Simulation summary

With r2SCAN meta-GGA, we obtain for Sc5Ge2S3 (C2/m) an average volume per atom of 19.1 Å3/atom.
With r2SCAN meta-GGA, we obtain for Au2Ta12N11 (P63/mmc) an average volume per atom of 11.6 Å3/atom.
In the lab, BaNiO3 (P63mc) shows a volume of 13.20 Å³/atom (diffraction). With r2SCAN+U, we obtain for BaNiO3 (R-3m) an average volume per atom of 12.9 Å3/atom.
With HSE06+D3, we obtain for CaSnS2 (P21/m) an average volume per atom of 22.6 Å3/atom.
With r2SCAN+U, we obtain for CuV2O6 (C2/c) an average volume per atom of 11.2 Å3/atom.
When Cs2O (R-3m) is measured, the volume is 33.10 Å³/atom (diffraction). Calculations on Cs2O (Pnnm) with r2SCAN meta-GGA yield an average volume per atom of 32.8 Å3/atom.
With r2SCAN meta-GGA, we obtain for Pd2PtB (Pnma) an average volume per atom of 13.7 Å3/atom.
Calculations on NaSrSbSe3 (P1) with r2SCAN+rVV10 yield an average volume per atom of 28.4 Å3/atom.
Calculations on TaPd9In2 (P4/mmm) with r2SCAN meta-GGA yield an average volume per atom of 15.7 Å3/atom.
Calculations on Be4TeSe3 (R3m) with r2SCAN+rVV10 yield an average volume per atom of 18.4 Å3/atom.
With r2SCAN+rVV10, we obtain for K2CuVTe4 (Fddd) an average volume per atom of 32.6 Å3/atom.
Calculations on MgZn2Cl6 (Pmmn) with r2SCAN+rVV10 yield an average volume per atom of 24.3 Å3/atom.
Calculations on BaBiO2Cl (Cmcm) with r2SCAN meta-GGA yield an average volume per atom of 22.1 Å3/atom.
Calculations on La3Ta3N8 (P4/mmm) with r2SCAN meta-GGA yield an average volume per atom of 14.2 Å3/atom.
With r2SCAN meta-GGA, we obtain for Tl4P2O7 (C2/c) (without spin polarization) an average volume per atom of 16.9 Å3/atom.
Calculations on Sc3SiB6 (Cmcm) with r2SCAN meta-GGA yield an average volume per atom of 10.9 Å3/atom.
With DFT (PBEsol), we obtain for VW3C4 (P63/mmc) an average volume per atom of 9.9 Å3/atom.
With r2SCAN meta-GGA, we obtain for CsNO2 (P3121) an average volume per atom of 20.1 Å3/atom.
Calculations on Na2MnTeO6 (P-31c) with r2SCAN+rVV10 yield an average volume per atom of 11.7 Å3/atom.
In the lab, CaCO3 (R-3c) shows a volume of 12.27 Å³/atom (diffraction). With r2SCAN meta-GGA, we obtain for calcite CaCO3 (R-3c) an average volume per atom of 12.2 Å3/atom.
With HSE06+D3, we obtain for Sr2SnS3 (P-3m1) an average volume per atom of 25.6 Å3/atom.
Calculations on Be2SnSiAs4 (P2221) with r2SCAN+rVV10 yield an average volume per atom of 20.4 Å3/atom.
With r2SCAN meta-GGA, we obtain for BeSnAsP (Cc) an average volume per atom of 21.0 Å3/atom.
Calculations on Ag21Cu3Si7BO32 (R3) with r2SCAN meta-GGA yield an average volume per atom of 12.6 Å3/atom.
Calculations on Ba2HfTi4O7N2 (I4/mmm) with r2SCAN meta-GGA yield an average volume per atom of 12.6 Å3/atom.
Calculations on Cs8Li5Cu3Te8 (P-4m2) with HSE06+D3 yield an average volume per atom of 30.7 Å3/atom.
With r2SCAN meta-GGA, we obtain for AuGaAl (F-43m) an average volume per atom of 18.3 Å3/atom.
With r2SCAN meta-GGA, we obtain for Hf2TaC2Te (P63/mmc) an average volume per atom of 15.2 Å3/atom.
With HSE06 hybrid DFT, we obtain for AgCu2AsS4 (Pmn21) an average volume per atom of 19.8 Å3/atom.
Calculations on CuZn5S5Br (Pmc21) with r2SCAN+rVV10 yield an average volume per atom of 19.9 Å3/atom.
Calculations on Al3As5O12 (R3) with HSE06 hybrid DFT yield an average volume per atom of 12.2 Å3/atom.
With r2SCANh, we obtain for La11AgTa4O28 (P2/m) an average volume per atom of 14.7 Å3/atom.